DFT results

## NbOsB (Pnma)
PBE results
energy of formation: -0.42 eV/atom

## tetragonal Hf2AlH (I4/mcm, no. 140)
r2SCAN results
energy of formation: -0.51 eV/atom

## rhombohedral InAlS3 (R3m, no. 160)
r2SCAN+rVV10 results
energy of formation: -0.99 eV/atom

## monoclinic CoRuSb4 (C2/m, no. 12)
r2SCAN results
energy of formation: -0.18 eV/atom

## hexagonal germanium diiodide (P63mc, no. 186)
r2SCAN+D4 results
energy of formation: -0.31 eV/atom
measured: GeI2 (P-3m1): formation enthalpy -0.318 eV/atom (298 K)

## monoclinic NaLi3Zn2O4 (C2, no. 5)
r2SCAN results
energy of formation: -1.75 eV/atom

## rhombohedral Y4MgO4S3 (R-3m, no. 166)
r2SCAN results
energy of formation: -3.21 eV/atom

## OsAu2Be3 (P4/mmm)
r2SCAN results
energy of formation: -0.12 eV/atom

## hexagonal NaBaYF6 (P-6, no. 174)
r2SCAN results
energy of formation: -4.03 eV/atom

## tetragonal lithium magnesium nitride (P42/mmc, no. 131)
r2SCAN results
energy of formation: -0.77 eV/atom

## monoclinic Fe2SeI4 (C2, no. 5)
PBE results
energy of formation: -0.17 eV/atom

## monoclinic Fe2(NH3)2S3 (C2, no. 5)
r2SCAN results
energy of formation: -0.42 eV/atom

## pyrite-type palladium(II) fluoride
HSE06 results
energy of formation: -1.37 eV/atom
measured: formation enthalpy -495 kJ/mol (cubic (fluorite-type))

## RbCrI2F2 (P4/mmm)
r2SCAN+rVV10 results
energy of formation: -1.96 eV/atom

## triclinic P2O2F4 (P-1, no. 2)
r2SCAN+D4 results
energy of formation: -2.42 eV/atom

## monoclinic NaCuF4 (P21/c, no. 14)
PBE results
energy of formation: -1.89 eV/atom

## orthorhombic Sr2CaAlO4F (Fmmm, no. 69)
HSE06 results
energy of formation: -3.18 eV/atom

## trigonal bismuth oxyselenide (P-3m1, no. 164)
r2SCAN+rVV10 results
energy of formation: -1.03 eV/atom
measured: Bi2O2Se (I4/mmm): formation enthalpy -437.7 kJ/mol (298 K, temperature dependence of measured decomposition pressure)

## triclinic Hg3SeS3 (P1, no. 1)
r2SCAN+rVV10 results
energy of formation: -0.15 eV/atom

## hexagonal Mg2Ni3Be (P63/mmc, no. 194)
r2SCAN results
energy of formation: -0.22 eV/atom

## CoF4 (I-43m)
r2SCAN+U results
energy of formation: -1.63 eV/atom

## triclinic CrTiSiO5 (P-1, no. 2)
r2SCAN+U results
energy of formation: -2.90 eV/atom

## monoclinic Ca4Fe2Ti2O11 (Cc, no. 9)
r2SCAN results
energy of formation: -2.95 eV/atom

## tetragonal barium lutetium tantalate (I4/mmm, no. 139)
r2SCAN results
energy of formation: -3.48 eV/atom

## orthorhombic CaMnN2 (Fdd2, no. 43)
r2SCAN results
energy of formation: -0.79 eV/atom

## rhombohedral cesium perchlorate (R3m, no. 160)
HSE06 results
energy of formation: -0.61 eV/atom
measured: CsClO4 (Pnma): formation enthalpy -0.7654 eV/atom (298.15 K, evaluated thermochemical table)

## cubic NaLi7 (Fm-3m, no. 225)
r2SCAN results
energy of formation: 0.02 eV/atom

## monoclinic GdI2Cl (C2/m, no. 12)
r2SCAN+rVV10 results
energy of formation: -1.92 eV/atom

## monoclinic WMo2Te6 (Cm, no. 8)
r2SCAN+D4 results
energy of formation: -0.23 eV/atom

## hexagonal LiV2B6 (P6/mmm, no. 191)
r2SCAN results
energy of formation: -0.59 eV/atom

## orthorhombic KAgLu2Se4 (Imma, no. 74)
r2SCAN results
energy of formation: -1.61 eV/atom

## ZrNi2Al3 (P6/mmm)
r2SCAN results
energy of formation: -0.62 eV/atom